Simulation summary

compound, symmetry, lab value, method, result
PbZrF6, P-6, PbZrF6 (Cmme): density 5.9 g/cm³, HSE06, calculated minimum direct band gap 6.16 eV; mass per unit volume 5.74 g/cm3; E_compound − E_competing phases 90 meV/atom
FeKO2, "P3121, #152", -, HSE06, calculated minimum direct band gap 4.48 eV; mass per unit volume 3.30 g/cm3
AlKSi3O8, "C2, #5", "AlKSi3O8 (microcline, P-1): density 2.5 g/cm³", r²SCAN0, calculated minimum direct band gap 7.98 eV; mass per unit volume 2.56 g/cm3; E_compound − E_competing phases 7 meV/atom
IrSbS, Pca21, -, HSE06, calculated minimum direct band gap 2.35 eV
Be2MgO3, "Cc, #9", -, HSE06, calculated minimum direct band gap 7.21 eV; mass per unit volume 3.03 g/cm3
GaNbBr8, Pmmn, -, HSE06, calculated minimum direct band gap 2.41 eV
Li3B13N14, "Pc, #7", -, r²SCANh, calculated minimum direct band gap 3.97 eV; mass per unit volume 2.06 g/cm3; E_compound − E_competing phases 32 meV/atom
AgNH3Br, "P21/m, #11", -, HSE06, calculated minimum direct band gap 3.78 eV
ZrPbO3, "Pnma, #62", -, HSE06, calculated minimum direct band gap 3.36 eV
ZrAlCaF9, "P1, #1", -, HSE06, calculated minimum direct band gap 8.51 eV; mass per unit volume 2.85 g/cm3; E_compound − E_competing phases 66 meV/atom
LiMnP, P4/nmm, "density 3.05 g/cm³ (LiMnP type, measured density)", HSE06+D3, calculated minimum direct band gap 1.85 eV; mass per unit volume 3.21 g/cm3
LiAlS2O8, "P-4, #81", -, HSE06, calculated minimum direct band gap 7.83 eV
Ra2PbSn2S5, P-1, -, HSE06, calculated minimum direct band gap 2.11 eV
VOCl2, "Imm2, #44", -, r²SCAN+U+rVV10, calculated minimum direct band gap 2.25 eV
Mg2CaAs2, "P-3m1, #164", -, r2SCAN, calculated minimum direct band gap 2.34 eV
Na2KBN2, "I4/mmm, #139", -, HSE06, calculated minimum direct band gap 3.57 eV
CoLi4Cl6F, "F-43m, #216", -, HSE06, calculated minimum direct band gap 3.02 eV
Ta2LiNaO6, "P-31m, #162", -, HSE06, calculated minimum direct band gap 5.86 eV
PbRbCl3, "Cmcm, #63", -, r²SCAN+rVV10, calculated minimum direct band gap 4.14 eV
BiAg2TeI3, "Pm, #6", -, HSE06, calculated minimum direct band gap 2.08 eV
FeV2O4, I41/amd, -, r²SCAN+U, calculated minimum direct band gap 1.26 eV
BiAgI4, "Imma, #74", "BiAgI4 (alloy, Fd-3m): smallest direct gap 1.8 eV (film, UV-vis absorption)", HSE06, calculated minimum direct band gap 2.14 eV
TiBeN2, "Pnma, #62", -, r²SCANh, calculated minimum direct band gap 2.57 eV; mass per unit volume 4.01 g/cm3
Cr2MgO7, "Ama2, #40", -, PBE, calculated minimum direct band gap 2.51 eV
Bi2TeSe2, P3m1, "Bi2TeSe2 (alloy, R-3m): band gap 0.25 eV (ARPES at 10-80 K)", HSE06, calculated minimum direct band gap 0.94 eV
NaHF2, I4/mcm, NaHF2 (R-3m): density 2.14 g/cm³, HSE06, calculated minimum direct band gap 9.25 eV; mass per unit volume 2.59 g/cm3; E_compound − E_competing phases 43 meV/atom
LiFeO(SO4), P-1, -, r2SCAN, calculated minimum direct band gap 1.17 eV
RuMnBiO6, "P312, #149", -, r2SCAN, calculated minimum direct band gap 1.01 eV
K3Ba2CaBi3, Imm2, -, HSE06, calculated minimum direct band gap 1.36 eV
HfRbOF3, "P-3m1, #164", -, HSE06, calculated minimum direct band gap 6.87 eV; mass per unit volume 6.30 g/cm3; E_compound − E_competing phases 168 meV/atom
HgCdAsI, P2/m, -, HSE06, calculated minimum direct band gap 2.09 eV
CaCO3, "P21/m, #11", -, r2SCAN, calculated minimum direct band gap 5.20 eV